Experiment gives CoTiO3 (R-3) an ordered moment of 3.08 μB (for Co, at 1.5 K, by neutron diffraction, on a powder). CoTiO₃ [R3̄, rhombohedral] was studied in vdW-DF3-opt2, where its spin moment of Co equals 2.40 μB.
As measured, OsSb2 (Pnnm) has a volume of 20.95 Å³/atom (diffraction). Within DFT (PBE), marcasite-type OsSb₂ is found to have a volume of 22 Å³/atom.
In experiments on B4C (R-3m), the band gap is 2.09 eV (optical measurements). rhombohedral B₄C (on the r2SCAN structure) was studied in an optimally tuned hybrid, where its theoretical band gap equals 2.7 eV.
chalcopyrite AgAlSe₂ was studied in rVV10, where its formation energy equals -0.6 eV/atom.
Experiment gives Fe3Al (Fm-3m) a formation enthalpy of -78 kJ/mol (assessed experimental data). Within BEEF-vdW, Fe₃Al [Fm3̄m, cubic] is found to have a formation energy of -0.2 eV/atom.
Measurements on GdRh (Pm-3m) find a Debye temperature of 198 K (CsCl type, polycrystal, calorimetric, heat pulse calorimetry). Within HSEsol, CsCl-type GdRh is found to have a Debye temperature of 221 K.
Experimentally, Na3Si17 (Fd-3m) has a = 14.712 Å (clathrate-II, 300 K, synchrotron powder XRD). type-II clathrate Na₃Si₁₇ was studied in BEEF-vdW, where its lattice constant a equals 14.766 Å.
In experiments on CuAlSe2 (I-42d), the volume is 21.54 Å³/atom (diffraction). chalcopyrite CuAlSe₂ was studied in HSEsol, where its volume equals 21 Å³/atom.